First-principles data

We ran r2SCAN meta-GGA on MnPt15 (space group #221) and found that its calculated band gap is 0.0 eV. When C10H6Te2 (space group #2) is calculated with DFT-LDA, the hole conductivity effective mass (directional harmonic mean) is 2.290 m_0. We ran DFT (PBEsol) on magnesium silicide (Mg2Si) (space group #225) (+2.4% strain along [111], no Poisson relaxation) (remark: without LO-TO splitting) and found that its ω_max(Γ) is 279 1/cm. Experiment gives unstrained Mg2Si (Fm-3m) a highest zone-centre phonon of 266.9 cm⁻¹ (300 K, infrared-active TO mode). We ran MEAM (force field) on CoPd5 (space group #155) and found that its bulk modulus K is 235 GPa.